Calculated properties

Q: What does r2SCAN give for sodium yttrium pyrophosphate in #4?
A: The net magnetization is 0.00 μ_B/atom.

Task: estimate the r2SCAN result for the (10-10) surface of Zr3GaC2 in P63/mmc.
Answer: work function 3.39 eV

Q: What does r2SCAN+rVV10 give for Y2MgTe in #63?
A: The formation enthalpy is -0.79 eV atom⁻¹.

Task: estimate the r2SCAN+rVV10 result for MgAlCrS4 in #74.
Answer: density 2.94 g cm⁻³, decomposition energy ΔEd (compound minus competing phases) 4 meV per atom and cohesive energy 4.42 eV atom⁻¹

Task: estimate the r2SCAN result for Li4LaP2 in #166.
Answer: volume per atom 17.1 Å³/atom

Task: estimate the r2SCAN+U result for YFeW2O8 in P-1.
Answer: computed band gap 0.91 eV

Experimentally, RbC3O3 (C2/m) has a volume of 13.95 Å³/atom (223 K, diffraction).
Q: What does r2SCAN+rVV10 give for rubidium rhodizonate in #12?
A: The volume per atom is 13.3 Å³/atom.

Q: What does r2SCAN+rVV10 give for the (010) facet of ZnBe2Se3 in #9?
A: The E_vac − E_VBM is 6.08 eV.

Q: What does r2SCAN+U give for Ba2VO4 in #14?
A: The density is 5.33 g cm⁻³ and the decomposition energy ΔEd (compound minus competing phases) is -8 meV per atom.

Q: What does HSE06 give for Sr2Bi2Se5 in Pnma?
A: The computed smallest direct band-gap energy Eg,dir is 1.44 eV.

Task: estimate the RPBE result for the (112) facet of Cu5Au6 in #71.
Answer: work function 4.65 eV

Q: What does HSE06, of the electrons alone, at long wavelengths give for β-tellurium trioxide?
A: The double refraction is 0.071 and the refr. index is 2.033.

Task: estimate the r2SCAN+rVV10 result for SrGaSn in P63/mmc.
Answer: formation enthalpy -0.65 eV atom⁻¹

Q: What does PBEsol give for lithium tetracyanoborate in #215?
A: The B0 is 28 GPa.

Task: estimate the r2SCAN+rVV10 result for KAuO in #139.
Answer: G 17 GPa and elastic modulus 44 GPa

Q: What does G₀W₀@r2SCAN (with r2SCAN's spin-orbit coupling added) give for Ba3In2O6 in #139?
A: The computed spin-orbit-corrected G0W0 minimum direct gap is 3.08 eV and the computed minimum direct gap minus fundamental gap from G0W0 with spin-orbit coupling is 0.55 eV.

Q: What does r2SCAN0 give for Sr23Ca8AgO32 in #123?
A: The volume per atom is 16.1 Å³/atom.

As measured, Mg0.5Zn0.5O (alloy, P63mc) has a band gap of 4.5 eV (film).
Task: estimate the DD-RSH-CAM with spin-orbit coupling result for ordered Mg0.5Zn0.5O in #156.
Answer: computed band gap 5.42 eV

Task: estimate the r2SCAN result for Sc2MgCu3 in #123.
Answer: B0 85 GPa

Experimentally, Pd (Fm-3m) has a mean surface energy of 2.1 J/m² (fcc).
Task: estimate the r2SCAN result for fcc palladium.
Answer: Wulff shape elongation 1, equilibrium crystal shape (ECS) flatness 1, largest {hkl} Wulff area fraction 50 %, ⟨γ⟩_Wulff 1.64 J m⁻², ΔEf (5 nm particle) 0.195 eV atom⁻¹ and sphericity (Wulff construction) 0.95

Task: estimate the r2SCAN+rVV10 result for MgIrB in #62.
Answer: formation enthalpy -0.38 eV atom⁻¹

Q: What does r2SCAN give for the (100) facet of MnIrO4 in #109?
A: The specific surface energy is 1.42 J m⁻².

Task: estimate the HSE06 result for Zn3TeSe2 in #9.
Answer: computed smallest direct band-gap energy Eg,dir 2.27 eV and computed band gap in the presence of spin-orbit coupling 2.09 eV

Task: estimate the HSE06 result for Cu2Al2Se3S in C2.
Answer: computed smallest direct band-gap energy Eg,dir 2.46 eV, computed band gap in the presence of spin-orbit coupling 2.44 eV, density 4.43 g cm⁻³ and decomposition energy ΔEd (compound minus competing phases) 5 meV per atom

Task: estimate the r2SCAN result for Zr8Ge7RuO32 in #5.
Answer: volume per atom 10.6 Å³/atom

Task: estimate the r2SCAN+rVV10 result for Ag2SnSe2S in Cmc21.
Answer: equilibrium crystal shape (ECS) flatness 1.43, largest {hkl} Wulff area fraction 40 % and ⟨γ⟩_Wulff 0.354 J m⁻²

Q: What does r2SCAN+U give for LaCrTeO6 in #163?
A: The formation enthalpy is -2.40 eV atom⁻¹.

Task: estimate the r2SCAN result for S at an interstitial site in Sc2ZrN3 in #71 (remark: with one N atom pushed out of its site, with the framework broken).
Answer: S binding energy (one added atom) -5.14 eV

Task: estimate the r2SCAN+rVV10 result for SrCaCu in #63.
Answer: density 3.18 g cm⁻³, decomposition energy ΔEd (compound minus competing phases) 18 meV per atom, cohesive energy 2.80 eV atom⁻¹ and density of states at the Fermi level 0.75 per eV per atom

Task: estimate the r2SCAN result for Ti3NbIn2 in Cmmm.
Answer: density 7.01 g cm⁻³, decomposition energy ΔEd (compound minus competing phases) -9 meV per atom, cohesive energy 4.44 eV atom⁻¹ and density of states at the Fermi level 0.56 per eV per atom

Q: What does r2SCAN give for ScPtZn2 in #59?
A: The formation enthalpy is -0.76 eV atom⁻¹.

Q: What does r2SCAN give for La2ZnO4 in Pnma?
A: The density is 5.61 g cm⁻³, the decomposition energy ΔEd (compound minus competing phases) is 37 meV per atom and the cohesive energy is 6.02 eV atom⁻¹.